Sr2Mn3Sb2O2 (I4/mmm, #139), NM calculation | DFT (r2SCAN) | electronic DOS in a window of about ±0.4 eV centered on the Fermi energy: 1.034 states/eV per atom | energy difference ΔE with respect to the ferromagnetically initialised state: 1798 meV per Mn atom
Cd4SSe3 (Pmm2, #25) | DFT (LDA) | hole effective mass mh* harmonically averaged over directions: 0.125 m_e
Mg5ZrTa3 (C2/m, #12), C2/m chemical order, 43% hetero-pairs | DFT (r2SCAN) | average volume per atom: 21 A^3/atom
NiHgF6 (R-3, #148) | SevenNet-l3i5+D3(BJ) (machine-learned potential) | average volume per atom: 13 A^3/atom
GeSi7 (P-4m2) | DFT (r2SCAN) | lowest optical phonon frequency at Γ (imaginary shown as negative): 105.2 cm⁻¹
W2RuCu (P4/mmm) | PET-OMat-S (machine-learned potential) | bulk modulus B: 241 GPa
CuFeBr2I2 (P1), +2% biaxial strain in the (001) plane, other dimensions held | r²SCAN+rVV10 | maximum site-projected spin moment: 3.723 μB | strain-induced change in total energy: 1.980 meV atom⁻¹ | average in-plane stress (tensile positive): 0.472 GPa
LiNbO3-type MgTiO3 (R3c, #161), biaxial ε∥ = +1%, (0001) plane | DFT (PBEsol) (remark: doubtful) | me*: 1.86 m_e
MnNi6Zn (P-6m2, #187), uniaxial strain ∥ [1-100]: -1.2% | OFR2 | electronic DOS in a window of about ±0.2 eV centered on the Fermi energy: 0.848 states/eV per atom | spin polarization around the Fermi energy: -44.27 % | maximum site-projected spin moment: 3.366 μB
C36H32O4 (P-1) | rVV10 | lattice constant a: 8.263 angstrom | cell length b: 9.008 angstrom | unit cell dimension c: 10.04 angstrom | mass density: 1.339 g/cm^3 | avg. NN distance rNN: 1.154 angstrom | minimum distance from H to its nearest neighbors: 1.088 angstrom; vs experiment: a = 8.496, b = 9.22, c = 10.151 Å (single crystal, 293 K, single-crystal X-ray diffraction, on the paper's own axes)
Se (R-3m, #166), P = 8 GPa | HSEsol | calculated VBM–CBM gap: 0.0 eV; vs experiment: Se (gray, helical chains, P3121) at ambient pressure: band gap 1.84 eV
Rb4PtAs2 (R-3m, #166), P = 3 GPa | DFT (r2SCAN) | average volume per atom: 35 A^3/atom
Pd2AuIn (P4_2/mmc, #131) | DFT (PBEsol) | average volume per atom: 16 A^3/atom
NiTi (P-3, #147), uniaxial strain ∥ [0001]: -0.5% | DFT (r2SCAN) | average volume per atom: 13 A^3/atom; vs experiment: unstrained NiTi (P-3): volume 13.66 Å³/atom (diffraction)
Ga2Se3 (P6_1, #169) | hybrid DFT (HSE06) | calculated VBM–CBM gap: 2.0 eV; vs experiment: Ga2Se3 (β, Cc): band gap 1.98 eV (300 K, indirect, optical absorption)
V2Mn4GeSi (P4/mmm), P4/mmm order with 67% unlike pairs | DFT (r2SCAN) (remark: doubtful) | electronic DOS in a window of about ±0.4 eV centered on the Fermi energy: 0.546 states/eV per atom | spin polarization around the Fermi energy: -78.10 % | maximum site-projected spin moment: 0.993 μB | total energy minus that of the P4/mmm configuration in which 100% of pairs are unlike: 71.92 meV atom⁻¹